DFT results

## Fe3Sn2Pb (P-6m2, #187)
MACE-MPA-0 (machine-learned potential) results
remark: without LO-TO splitting
highest optical phonon frequency at Γ: 183 cm^-1

## FrCs4HBr4 (I4/m, #87), uniaxially strained by +3% along [100], zero transverse strain
r2SCAN meta-GGA results
remark: without LO-TO splitting
highest optical phonon frequency at Γ: 387 cm^-1

## Ta5Nb (Cmmm, #65)
HSE06 hybrid DFT results
remark: without LO-TO splitting
highest optical phonon frequency at Γ: 196 cm^-1

## ScBiSb2Se2Te4 (Pm, #6)
r2SCAN+D3(BJ) results
remark: without LO-TO splitting
highest optical phonon frequency at Γ: 232 cm^-1

## Al2PSb (P3m1), +3% uniaxial strain along [11-20]
r2SCAN meta-GGA results
remark: without LO-TO splitting
highest optical phonon frequency at Γ: 414 cm^-1

## Li2O (Fm-3m), -1% uniaxial strain along [001]
DFT (PBEsol) results
remark: without LO-TO splitting
highest optical phonon frequency at Γ: 553 cm^-1
expt.: unstrained Li2O (antifluorite, Fm-3m): highest zone-centre phonon 520 cm⁻¹ (powder, Raman spectroscopy)

## Ni2MoWGe4Si4 (C222)
PET-OMat-S (machine-learned potential) results
remark: without LO-TO splitting
highest optical phonon frequency at Γ: 342 cm^-1

## V6PdSi (Pm-3, #200)
DFT-LDA results
remark: without LO-TO splitting
highest optical phonon frequency at Γ: 341 cm^-1

## NaGaAs (C2/m, #12), +1.12% shear deformation between [001] and [010]
PET-MAD-S 1.6 (machine-learned potential) results
remark: without LO-TO splitting
highest optical phonon frequency at Γ: 261 cm^-1

## YScAu2Ge2 (P3m1, #156)
DFT (PBEsol) results
remark: without LO-TO splitting
highest optical phonon frequency at Γ: 234 cm^-1

## wurtzite GaAs (P6_3mc, #186)
r2SCAN meta-GGA results
remark: without LO-TO splitting
highest optical phonon frequency at Γ: 265 cm^-1
expt.: GaAs (P63mc): highest zone-centre phonon 267 cm⁻¹ (nanostructure, Raman scattering at room temperature)

## InGaSSe (P63mc), +0.75% shear strain between [1-100] and [0001]
rVV10 results
remark: without LO-TO splitting
highest optical phonon frequency at Γ: 286 cm^-1

## ZnHg4Se4Te (I-4m2)
MACE-MPA-0 (machine-learned potential) results
remark: without LO-TO splitting
highest optical phonon frequency at Γ: 179 cm^-1

## In2GaAsP2 (Cm, #8)
DFT (PBEsol) results
remark: without LO-TO splitting
highest optical phonon frequency at Γ: 336 cm^-1

## BiNbO4 (P2/c, #13)
r2SCAN meta-GGA results
remark: without LO-TO splitting
highest optical phonon frequency at Γ: 741 cm^-1
expt.: BiNbO4 (Pnna): highest zone-centre phonon 894 cm⁻¹ (powder, Raman scattering at room temperature)

## MgTi5 (P-6m2, #187), under 15 GPa
PET-OMAD-S (machine-learned potential) results
remark: without LO-TO splitting
highest optical phonon frequency at Γ: 352 cm^-1